Calculated properties

Compound & Space group & System & measured & Theory & Remark & Result \\
\hline
MnSb & P6_3/mmc & - & saturation moment per atom 1.75 μB & r2SCAN & - & magnetic moment 1.67 μB per atom \\
ScSb3Se2Te4 & - & Vac_Sb[0] (site 3 of 3) in a sheet, 20-atom simulation cell, with respect to the elemental phases & - & PBE & doubtful: the cell, or its vacuum, may be too small for this result & formation energy 1.36 eV \\
Al5GaP6 & C2/m & - & - & PBE & - & calculated band gap 0.00 eV \\
6H-ZnS & P63mc & (10-10) surface, 11.1 Å film & ZnS (phase not stated): ionisation energy 7.5 eV (photothreshold) & HSE06@PBE & - & ionization energy 5.91 eV \\
(11-20)-oriented GeSiCSn surface & R3m & 5.7-Å-thick slab & - & PBE & - & density of states within about 0.2 eV of the Fermi level 0.479 states/eV per atom \\
(010)-oriented GeSe2 surface & Fdd2 & 21.6-Å-thick slab & - & PBEsol & - & electron affinity 4.48 eV \\
ordered SnS0.5Se0.5 & P2_1/m & two-dimensional crystal, 1L nanosheet & - & LAK & - & electron affinity 2.99 eV \\
Ni2Fe3 & - & (001)-oriented film, ~13 Å thick ({100} of the parent tetragonal lattice), outermost Ni replaced by Pt & - & PBE & - & magnetic moment 1.80 μB per atom \\